SnGeSiN4 [Imma] | MS0 (remark: doubtful: it includes the strain energy of another functional's geometry) | formation energy: -0.08 eV per atom
ordered InSe0.5S0.5 [Pmn21] | PET-MAD-S 1.6 (machine-learned potential) | shear modulus (Hill average): 19.87 GPa | Young's modulus (Hill average): 48.92 GPa | Poisson's ratio (Hill average): 0.231 | longitudinal speed of sound in a polycrystal: 3.243 km/s | transverse speed of sound in a polycrystal: 1.918 km/s | elastic Debye temperature: 213.0 K
chalcopyrite CuInTe2 | PET-MAD-S 1.6 (machine-learned potential) | mean lattice thermal conductivity at 300 K: 8.654 W/(m K) | lattice thermal conductivity across the c axis at 300 K: 8.659 W/(m K) | lattice thermal conductivity along the c axis at 300 K: 8.644 W/(m K) | mean lattice thermal conductivity at 300 K with a single isotope of each element: 8.779 W/(m K); vs measured: thermal conductivity = 5.4 W/(m K) (300 K), thermal conductivity = 5.9 W/(m K) (300 K, less the electrons' part, lattice part), thermal conductivity = 4.9 W/(m K) (chalcopyrite, 300 K)
SnPbHgO2Cl2 [Cm] | LDA | hole mass (harmonic mean over directions): 1.200 m_e | shear modulus (Hill average): 17.65 GPa | Young's modulus (Hill average): 47.55 GPa | highest zone-centre vibration of the computed cell: 529.9 cm⁻¹ | Poisson's ratio (Hill average): 0.347 | longitudinal speed of sound in a polycrystal: 3.149 km/s